1. pyrite-type ruthenium disulfide, r²SCAN-relaxed geometry: HSE calculated band gap 1.73 eV [experiment: band gap = 1.25 eV (pyrite, n-type)]
2. lakargiite (calcium zirconate): revPBE calculated least direct gap 3.99 eV
3. manganese germanium diarsenide [I4̄2d, tetragonal]: vdW-DF-cx volume 22.7 Å³ per atom
4. kyawthuite (bismuth antimonate): PBE+D3 static dielectric constant 22.9 [experiment: static permittivity = 20.1 (powder, dielectric measurement at 1 MHz)]